[LDA] Sc2NbVO7 in Cm, monoclinic: total magnetic moment per atom = 0.18 μ_B/atom
[PBEsol] MgCu2SiSe4 in Pmn21, orthorhombic, uniaxial [010] strain of -1.2%: frequency of the lowest Γ-point optical mode (negative values denote imaginary frequencies) = 40.72 cm^-1
[PBEsol] Lu3TaO7 in C2221, orthorhombic: formation energy per atom = -3.42 eV/atom
[PBEsol] zirconium germanate (ZrGeO4) in Cmmm, orthorhombic: me* = 0.36 mₑ
[r2SCAN] cesium dibromoiodide (CsIBr2) in P63/mmc, hexagonal: crystal density = 2.819 g/cm^3, ⟨dNN⟩ = 2.965 angstrom, lattice constant a = 6.012 angstrom, c lattice constant = 15.79 angstrom, average Cs-site bond length (6 nearest neighbors) = 3.679 angstrom; vs experiment: CsIBr2 (phase not stated): density 4.25 g/cm³ (orthorhombic)
[LDA] tellurium (Te) in Pm-3m, cubic: V/N = 30.4 Å³ per atom; vs experiment: Te (P3221): volume 33.77 Å³/atom (diffraction)
[r²SCAN+rVV10] Mg3Zn2Cu in Cmmm, orthorhombic: computed VBM–CBM gap = 0.00 eV
[PET-MAD-S 1.6 (machine-learned potential)] GaSc3AlN5 in P1, triclinic: polycrystalline transverse sound velocity = 3.843 km/s, Debye temperature (elastic) = 547.0 K